{"formula": "BaCr2As2", "sg": "I4/mmm, tetragonal", "case": "(101) facet, 11.5 Å thick film", "xc": "DFT-PBEsol", "remark": "not the ground state", "mean distance to the nearest neighbour [Å]": 2.575, "shortest distance between two atoms [Å]": 2.380}
{"formula": "Li2Sr2CTe", "sg": "Pmn21, orthorhombic", "case": "(100) facet, 6.2 Å thick film", "xc": "DFT-PBEsol", "electron affinity [eV]": 2.9}
{"formula": "scheelite-type CaZnF4", "case": "neutral fluorine vacancy defect, 24-atom cell, μi = μi(pure element)", "xc": "DFT-PBEsol", "remark": "doubtful: it includes the strain energy of another functional's geometry", "defect formation energy [eV]": 5.5}
{"formula": "Pb3Sn3S3TeSe2", "sg": "Cm, monoclinic", "xc": "DFT-PBEsol", "remark": "doubtful", "shear modulus (Hill average) [GPa]": 28.92, "Young's modulus (Hill average) [GPa]": 72.97, "Poisson's ratio (Hill average)": 0.261, "longitudinal speed of sound in a polycrystal [km/s]": 3.565, "transverse speed of sound in a polycrystal [km/s]": 2.026, "elastic Debye temperature [K]": 224.4}
{"formula": "Sn2Si3Ge", "sg": "Cm, monoclinic", "xc": "PET-OMAD-S (machine-learned potential)", "energy of formation [eV/atom]": 0.1}
{"formula": "PdS2", "sg": "Pbca, orthorhombic", "case": "(010) facet, 5.6 Å thick film", "measured": "bulk PdS2 (Pbca): band gap 0.7 eV", "xc": "DFT-PBEsol", "calculated band gap [eV]": 0.7}
{"formula": "beta-Si3N4", "sg": "P63/m, hexagonal", "case": "neutral nitrogen vacancy defect (site 2 of 2), 28 atoms/cell", "xc": "DFT (LDA)", "remark": "doubtful", "net spin moment of the cell [μB]": 0.205, "largest spin moment on one atom [μB]": 0.050}
{"formula": "Ga2AlP3", "sg": "Cm, monoclinic", "case": "neutral gallium vacancy defect, 30 atoms/cell", "xc": "HSE06+D3(BJ)", "calculated widest gap near the Fermi level [eV]": 1.161, "calculated gap between filled and empty levels [eV]": 0.463, "net spin moment of the cell [μB]": 3, "largest spin moment on one atom [μB]": 0.292}